Calculated properties

When α-molybdenum(III) chloride (C2/m, #12) (-1.2% biaxial strain in the (001) plane) is calculated with rVV10, the theoretical band gap is 1.32 eV.

We ran PBE+D3(BJ) on trigonal W2SnReS8 (P3m1, #156) and found that its volume is 18.5 Å³/atom.

We ran PET-OMat-S (machine-learned potential) on tetragonal BiFeO2S (P4mm, #99) (+1.5% uniaxial strain along [110]) and found that its volume is 17.0 Å³/atom.

We ran DFT (PBE) on ScAlP2 (P3m1) (at 4 GPa) (remark: without LO-TO splitting) and found that its highest zone-center phonon frequency is 407 cm-1.

We ran PET-MAD-S 1.6 (machine-learned potential) on trigonal In6PAs3Sb2 (P3m1, #156) (remark: without LO-TO splitting) and found that its highest zone-center phonon frequency is 315 cm-1.

We ran DFT (PBEsol) on monoclinic CuMnO2 (+5.4% shear strain between [001] and [010]) (remark: not the ground state) and found that its mean distance to the nearest neighbour is 1.848 Å, its shortest distance from O to its first shell of neighbours is 1.824 Å and its longest distance from O to its first shell of neighbours is 1.940 Å.

When InAlSb2 (P-4m2) (+1.6% uniaxial strain along [001]) is calculated with PET-MAD-S 1.6+D3(BJ) (machine-learned potential) (remark: without LO-TO splitting), the highest zone-center phonon frequency is 314 cm-1.

We ran DFT (PBE) on a nanosheet of WSeTe (+1.5% uniaxial strain along a shortest lattice vector) and found that its density of states within about 0.2 eV of the Fermi level is 0.226 states/eV per atom, its energy relative to the unstrained cell is 1.353 meV/atom and its uniaxial stress, positive in tension is 0.946 N/m.

When W4SeS7 (R3m) (+1% biaxial strain in the (0001) plane, other dimensions held) is calculated with HSE06@PBE, the theoretical smallest direct gap is 2.135 eV.

When RbYS2 (R-3m) (+2% biaxial strain in the (11-20) plane) is calculated with HSE06@PBE, the theoretical smallest direct gap is 4.073 eV.

When ZnAl2P2I2 (R3m) (at 1 GPa) is calculated with rVV10, the lattice constant a is 3.941 Å, the lattice constant c is 83.12 Å, the density is 3.878 g/cm³, the mean distance to the nearest neighbour is 2.554 Å, the shortest distance from Al to its first shell of neighbours is 2.338 Å and the longest distance from Al to its first shell of neighbours is 2.975 Å.

When L12 AlCo3 is calculated with r2SCAN meta-GGA, the density of states within about 0.2 eV of the Fermi level is 0.552 states/eV per atom, the mean Fermi velocity is 3.158 10⁵ m/s, the spin polarisation near the Fermi level is -38.61 % and the largest spin moment on one atom is 1.574 μB.

We ran rev-vdW-DF2 on hexagonal indium(II) sulfide (P-6m2, #187) (remark: doubtful: it includes the strain energy of another functional's geometry) and found that its energy relative to the P63/mmc structure is -0.81 meV/atom.

When CoCuAl4O8 (F-43m) is calculated with MACE-MPA-0 (machine-learned potential), the bulk modulus is 175 GPa.

We ran r2SCAN+rVV10 on WO2Cl2 (Pmc21) (-3% uniaxial strain along [100], other dimensions held) (remark: doubtful) and found that its mean electron effective mass is 0.67 m_e.

We ran PBE+D3(BJ) on orthorhombic ZrMo3S8 (Pmm2, #25) (remark: doubtful: the average over energy may be far from the value at the Fermi level itself, and can even change the other way) and found that its density of states within about 0.4 eV of the Fermi level is 0.303 states/eV per atom.

We ran DFT (PBEsol) on orthorhombic Sr3As4 (Fdd2, #43) (on the lattice of Sr3P4) and found that its hole mass (harmonic mean over directions) is 0.717 m_e.

We ran HSE06 hybrid DFT on La2Zr2O7 (Fd-3m) (+4.5% uniaxial strain along [001], other dimensions held) and found that its theoretical band gap is 5.49 eV.

When 3C-carborundum is calculated with GW (G₀W₀@PBE), the theoretical band gap is 2.15 eV. Experiment gives it a band gap of 2.2 eV (3C, bulk).

When monoclinic W3MoS5Se3 (Pm, #6) is calculated with AM05, the theoretical band gap is 0.83 eV.

When Bi2AlFeO6 (R3) is calculated with SevenNet-l3i5 (machine-learned potential), the bulk modulus is 102 GPa.

When hexagonal manganese monoselenide (P6_3/mmc, #194) (-0.5% uniaxial strain along [0001]) is calculated with DFT (PBEsol), the volume is 17.7 Å³/atom. Experiment gives unstrained MnSe (P63mc) a volume of 24.70 Å³/atom (diffraction).

When hexagonal dinickel germanide (P6_3/mmc, #194) (at 6 GPa) is calculated with DFT (PBE), the lattice constant a is 3.994 Å, the lattice constant c is 5.027 Å, the density is 9.088 g/cm³, the mean distance to the nearest neighbour is 2.375 Å and the mean distance from the Ge site to its 11 nearest neighbours is 2.518 Å. Measurements on Ni2Ge (NiAs type, P63/mmc) at ambient pressure find a = 3.95, c = 5.04 Å (composition may deviate from nominal).

We ran revPBE on LiAg7O4 (C2/m) and found that its theoretical smallest direct gap is 0.569 eV.

When TiPtSiP (P4/nmm) (on the lattice of ZrPtSiP) is calculated with optB88-vdW, the theoretical band gap is 0.00 eV.

When orthorhombic HfSi3O8 (Immm, #71) is calculated with DFT (PBE), the density is 5.812 g/cm³, the mean distance to the nearest neighbour is 1.818 Å, the lattice constant a is 5.728 Å, the lattice constant b is 6.096 Å, the lattice constant c is 6.394 Å and the mean distance from the Hf site to its 6 nearest neighbours is 2.034 Å.

We ran r2SCAN meta-GGA on cementite-type Pd3P (-1.6% uniaxial strain along [010]) and found that its density of states within about 0.4 eV of the Fermi level is 0.358 states/eV per atom, its energy relative to the unstrained cell is 1.640 meV/atom and its uniaxial stress, positive in tension is -1.969 GPa.

When trigonal Zr2NbN3 (P-3m1, #164) is calculated with r2SCAN meta-GGA, the density of states within about 0.2 eV of the Fermi level is 0.344 states/eV per atom.

We ran r2SCAN meta-GGA on tetragonal strontium titanium trioxide (P4mm, #99) and found that its theoretical smallest direct gap is 2.726 eV. Measurements on SrTiO3 (cubic perovskite, Pm-3m) find a smallest direct gap of 3.75 eV.

When rhombohedral elemental bismuth (R-3m, #166) (-1.5% uniaxial strain along [1-100]) is calculated with PW91, the volume is 37.1 Å³/atom. In experiments on unstrained Bi (R-3m), the volume is 35.07 Å³/atom (78 K, diffraction).

We ran r2SCAN+rVV10 on hexagonal NbSTe (P-6m2, #187) (+3.6% shear strain between [1-100] and [0001]) and found that its density of states within about 0.2 eV of the Fermi level is 1.083 states/eV per atom.

When diamond cubic Si (Fd-3m) is calculated with DFT-LDA, the energy relative to the β-tin structure is -203.2 meV/atom.